First-principles data

Compound & Space group & Functional & Remark & Result & lab value \\
\hline
MgVO2(OH)2 & P21212 & r2SCAN+D3 & - & average volume per atom 8.0 Å³ per atom & - \\
RbBrCl4 & I4/mcm & r2SCAN+rVV10 & - & mass density 2.70 g/cm3; E_coh per atom 2.11 eV/atom & - \\
delafossite-type copper tantalum nitride & - & r2SCAN+rVV10 & - & average volume per atom 12.3 Å³ per atom & volume = 12.38 Å³/atom (293 K, diffraction) \\
Li2BrCl & I-42d & r2SCAN+rVV10 & - & total magnetic moment per atom 0.00 μB/atom & - \\
Li2MgGe & F-43m & DFT (r2SCAN) & - & mass density 2.80 g/cm3; ΔE vs. competing phases 10 meV atom⁻¹; E_coh per atom 2.56 eV/atom & - \\
KYPt2As2 & P63/mmc & DFT (r2SCAN) & - & E_form -0.98 eV/atom & - \\
12R-Rb2LiFeF6 & R-3m & r2SCAN+U & the magnetic order is undecided & total magnetic moment per atom 0.00 μB/atom & - \\
SrAlSiH & P3m1 & DFT (r2SCAN) & - & average volume per atom 19.1 Å³ per atom & - \\
anhydrous beryllium sulfate (BeSO4) & P3121 & DFT (r2SCAN) & - & average volume per atom 10.6 Å³ per atom & BeSO4 (I-4): volume = 11.59 Å³/atom (diffraction) \\
Cu2SnTe3 & Imm2 & DFT (r2SCAN) & - & average volume per atom 28.7 Å³ per atom & - \\
Sc2MnFe2Co & C2/m & DFT (r2SCAN) & - & mass density 5.86 g/cm3; ΔE vs. competing phases 33 meV atom⁻¹; E_coh per atom 4.42 eV/atom; D(EF) 0.64 per eV per atom & - \\
Nb5O11 & P-4m2 & DFT (r2SCAN) & - & E_form -2.75 eV/atom & - \\